Simulation summary

According to DFT (PBE), Ga3AlN4 [Cmmm] (on the lattice of Sc3AlN4) has a frequency of the lowest Γ-point optical mode (negative values denote imaginary frequencies) of -205.4 1/cm.
According to GFN1-xTB (tight binding), CV$_{2}$ [P$\bar{3}$m1] (biaxially strained by +2.25% in the (0001) plane) has a strain-induced change in total energy of 10.28 meV atom⁻¹ and an avg. in-plane stress (+ = tension) of 5.825 GPa.
At the DFT-LDA level, GaIn$_{3}$P$_{4}$ [I$\bar{4}$3m] shows a frequency of the lowest Γ-point optical mode (negative values denote imaginary frequencies) of 31.30 1/cm.
At the MACE-MPA-0 (machine-learned potential) level, Ge$_{2}$Sb$_{2}$SeTe$_{4}$ [Cm] (biaxially strained by +1.6% in the (001) plane) shows a strain-induced change in total energy of 2.496 meV atom⁻¹ and an avg. in-plane stress (+ = tension) of 0.690 GPa.
At the DFT-LDA level, Zn$_{5}$Sn$_{2}$S$_{6}$Se [R3m] shows a formation energy of -0.66 eV atom⁻¹.
According to DFT-LDA, Cd$_{4}$SSe$_{3}$ [P3m1] (remark: doubtful: it includes the strain energy of another functional's geometry) has a formation energy of -0.54 eV atom⁻¹.
At the DFT (PBEsol) level, a nanosheet of ScBCO (using the InBCO cell parameters) shows a CBM effective mass of 1.06 m_e.
According to PBE+D3(BJ), B$_{4}$N$_{3}$As [P$\bar{6}$m2] (using the B$_{4}$N$_{3}$P cell parameters) has a calculated smallest valence-to-conduction band gap at the same k-point of 0.577 eV.
According to rVV10, H$_{2}$CoO$_{2}$ [C2/m] has an atomic volume of 8.2 Å³/atom.
At the PET-OMat-S (machine-learned potential) level, Al$_{2}$Hf [Fd$\bar{3}$m] shows a formation energy of -0.44 eV atom⁻¹.
According to HSE03, WNi$_{2}$CoO$_{6}$ [R3] (pressure: 2 GPa) has a magnetic moment of 0.30 Bohr magnetons per atom.
According to optB88-vdW, VTaHfC$_{3}$ [C2/c] has a D(E) averaged from about 0.4 eV below to about 0.4 eV above E$_{F}$ of 0.429 states/eV per atom.
According to PET-OMAD-S (machine-learned potential), PdLiO$_{6}$Cl [P312] has a frequency of the lowest Γ-point optical mode (negative values denote imaginary frequencies) of 111.1 1/cm.
According to DFT (PBE), GaInN$_{2}$ [R$\bar{3}$m] (pressure: 16 GPa) has a calculated smallest valence-to-conduction band gap at the same k-point of 1.069 eV. In experiments on In0.5Ga0.5N (alloy, wurtzite, P63mc), the band gap is 1.75 eV (film, 295 K, optical absorption).
At the PBE0@PBE level, Mo2S2SeTe [P3m1] (-2% uniaxial strain along [0001]) shows a calculated smallest valence-to-conduction band gap at the same k-point of 1.766 eV.
According to DFT (PBEsol), Co$_{2}$RuV$_{3}$Si$_{3}$ [Imm2] (biaxially strained by -1.2% in the (001) plane) has an atomic volume of 13.7 Å³/atom.
According to DFT (PBEsol), Ba2AuSbS4 [Pmmm] (at 1.5 GPa) (remark: doubtful) has a unit-cell parameter c of 9.523 Å.
According to DFT (PBEsol), PdPb2 [I4/mcm] (at 2 GPa) has a unit-cell edge length a of 6.825 Å, a unit-cell parameter c of 5.768 Å, a mass density of 12.88 g cm⁻³, a nearest-neighbor distance averaged over all atoms of 2.919 Å, a shortest bond length from Pd to its first coordination sphere of 2.884 Å and a d$_{max}$ from Pd to its first coordination shell of 2.936 Å. In experiments on PdPb2 (CuAl2 type (C16), I4/mcm) at ambient pressure, a = 6.84, c = 5.82 Å.
At the DFT (PBEsol) level, a nanosheet of TaSe$_{2}$ (tantalum diselenide) shows a work function of 5.43 eV.
According to DFT (PBE), NaHZnP$_{2}$O$_{7}$ [P$\bar{1}$] (-3% [100] uniaxial strain) has a unit-cell edge length a of 6.392 Å, a lattice parameter b of 6.729 Å, a unit-cell parameter c of 6.953 Å, a mass density of 3.212 g cm⁻³, a nearest-neighbor distance averaged over all atoms of 1.564 Å and a shortest bond length from Na to its first coordination sphere of 2.358 Å.
According to DFT-LDA, TiHfSe$_{4}$ [Pc] has a formation energy of -1.11 eV atom⁻¹.
According to optB88-vdW, Mo$_{2}$W$_{2}$Se$_{7}$Te [Pm] has a calculated smallest valence-to-conduction band gap at the same k-point of 1.051 eV.
According to DFT (PBEsol), GaIn$_{3}$PAs$_{3}$ [Pmm2] (biaxially strained by -3% in the (001) plane) has a strain-induced change in total energy of 13.58 meV atom⁻¹ and an avg. in-plane stress (+ = tension) of -2.832 GPa.
According to DFT (PBEsol), SnSi4C5 [P3m1] (+4.5% uniaxial strain along [11-20]) has an average lateral strain of -0.764 %.
According to PBE+U, CaNb$_{2}$O$_{6}$ (calcium metaniobate) [Fm$\bar{3}$m] has an atomic volume of 13.8 Å³/atom. Experimentally, CaNb2O6 (Pbcn) has a volume of 12.41 Å³/atom (diffraction).
According to DFT (PBEsol), Cd4ZnO5 [R-3m] (+1.6% biaxial strain in the (0001) plane, other dimensions held) (remark: doubtful) has a D(E) averaged from about 0.2 eV below to about 0.2 eV above E$_{F}$ of 0.036 states/eV per atom.
At the DFT (PBEsol) level, BaSrZr2Se6 [P-6m2] (constrained to the BaSrZr2S6 lattice) shows a calculated band gap of 0.00 eV.
At the DFT-LDA level, GeHf$_{5}$N$_{8}$ [Pm] shows a calculated band gap of 1.21 eV.
At the r2SCAN meta-GGA level, In$_{3}$La [Pm$\bar{3}$m] shows an atomic volume of 27.1 Å³/atom.
At the PET-MAD-S 1.6 (machine-learned potential) level, Pb$_{2}$ScPSe$_{6}$ [Fm$\bar{3}$m] shows a formation energy of -0.33 eV atom⁻¹.
At the BLYP level, TaC (tantalum carbide) [P$\bar{6}$m2] (using the MoC cell parameters) shows a frequency of the lowest Γ-point optical mode (negative values denote imaginary frequencies) of 538.6 1/cm.
At the MACE-MPA-0 (machine-learned potential) level, AlInPSb [R3m] shows a frequency of the lowest Γ-point optical mode (negative values denote imaginary frequencies) of 49.79 1/cm.